Computed values

Crystal & Space group & System & Theory & Remark & Cell volume per atom [A^3/atom] & experiment \\
\hline
GeSO$_{3}$ & No. 11 & - & LDA & doubtful: it relaxed to a cell whose proportions differ from the given one's by over 8% & 12 & - \\
HfVSi$_{4}$ (hafnium vanadium silicide) & No. 38 & at a pressure of 20 GPa & SevenNet-0 (machine-learned potential) & - & 13 & - \\
W3MoS8 & Imm2 & - & GFN1-xTB (tight binding) & - & 17 & - \\
VSn$_{3}$S$_{8}$ (vanadium tin sulfide) & No. 10 & - & PBE+D3(BJ) & - & 21 & - \\
BaZrO$_{2}$Se & No. 123 & at a pressure of 5 GPa & PBEsol & - & 18 & - \\
In$_{4}$Al$_{4}$P$_{4}$Sb$_{3}$As & No. 160 & -1% (0001) biaxial strain & PBE & - & 27 & - \\
intermetallic NiMn & No. 38 & at a pressure of 5 GPa & PBEsol & - & 10 & NiMn (P4/mmm) at ambient pressure: volume 11.89 Å³/atom (diffraction) \\
Tl$_{2}$LiInCl$_{6}$ (thallium lithium indium chloride) & No. 164 & under uniaxial strain of -2% in the [0001] direction & PBE & - & 28 & - \\
α-PbO2-type titanium dioxide & - & under uniaxial strain of +1% in the [001] direction & PBEsol & - & 10 & unstrained TiO2 (P42/mnm): volume 10.41 Å³/atom (diffraction) \\
α-tin monoxide & - & -1.5% (001) biaxial strain & LDA & - & 16 & unstrained SnO (P4/nmm): volume 17.46 Å³/atom (diffraction) \\
intermetallic WMoIrPt & No. 25 & under uniaxial strain of -2% in the [001] direction & PBE & - & 15 & - \\
fcc lead & - & - & optB86b-vdW & - & 31 & volume 30.33 Å³/atom (diffraction) \\